Calculated properties

| compound | space group | case | method | remark | volume [Å³ per atom] | measured |
|---|---|---|---|---|---|---|
| Fe-Co-Ga compound FeCo4Ga3 | R-3m | - | DFT (PBEsol) | - | 11 | - |
| ordered AlSe0.2S0.8 | Immm | - | hybrid DFT (HSE06) | - | 18 | - |
| ordered FeSbSe0.75S0.25 | P1 | at 10 GPa | PET-OMAD-S (machine-learned potential) | - | 16 | - |
| AlIn3Ge4O14 | R-3m | - | MACE-MPA-0 (machine-learned potential) | - | 11 | - |
| Rh-Au compound RhAu4 | Immm | - | DFT (r2SCAN) | - | 17 | - |
| γ-PbGe4O9 | - | +3.6% uniaxial strain along [100] | PET-MAD-S 1.6 (machine-learned potential) | - | 13 | unstrained PbGe4O9 (C2): volume = 12.59 Å³/atom (diffraction) |
| Mo3IrN | Pm-3m | - | DFT (r2SCAN) | - | 13 | - |
| ordered CdMnS0.5Se1.5 | P1 | +1.2% uniaxial strain along [001] | DFT (r2SCAN) | - | 26 | - |
| nickel tungsten sulfide (NiWS4) | P2/c | - | DFT (PBEsol) | - | 16 | - |
| ordered ScRh2Ga0.5Al0.5 | P4/mmm | - | hybrid DFT (HSE06) | - | 15 | - |
| Mg2LaNbO6 | C2/m | - | hybrid DFT (HSE06) | - | 13 | - |
| copper niobium oxide (CuNbO3) | C2/m | - | DFT (r2SCAN) | - | 14 | volume = 13.54 Å³/atom (diffraction) |
| CsCl-type BiU | - | - | rVV10 | - | 29 | BiU (Fm-3m): volume = 32.22 Å³/atom (diffraction) |
| cesium mercury phosphide (Cs4HgP2) | R-3m | - | vdW-DF-cx | - | 41 | - |
| monoclinic benzene (C6H6) | - | at 1.5 GPa | HSE06+D3 | - | 8 | C6H6 (P21/c) at ambient pressure: volume = 8.58 Å³/atom (296 K, diffraction) |
| BaMg2Ge2 | I4/mmm | - | OFR2 | - | 24 | volume = 24.71 Å³/atom (diffraction) |
| Cu2Sb-type MnAlGe | P4/nmm | -0.5% uniaxial strain along [100] | hybrid DFT (HSE06) | doubtful | 16 | unstrained MnAlGe (P4/nmm): volume = 15.15 Å³/atom (diffraction) |
| SnAl2GaRhSc3Ge | Ima2 | - | DFT (r2SCAN) | - | 18 | - |
| C3HClTe3 | P2_1/c | - | r2SCAN+D3(BJ) | - | 23 | - |
| F | R-3m | - | r2SCAN+D3(BJ) | doubtful: two programs disagree under rVV10 | 14 | - |
| ordered WSTe0.75Se0.25 | Cm | -0.8% uniaxial strain along [010] | r2SCAN+D3(BJ) | - | 21 | - |
| ordered Si0.5Sn0.5 | P4_122 | - | hybrid DFT (HSE06) | - | 27 | - |
| Ba-Mg-Ag compound Ba6MgAg | I4/mmm | - | HSE03 | - | 53 | - |
| copper strontium tin selenide (Cu2SrSnSe4) | I-42m | - | B3PW91 | doubtful: it relaxed to a cell whose proportions differ from the given one's by over 8% | 27 | - |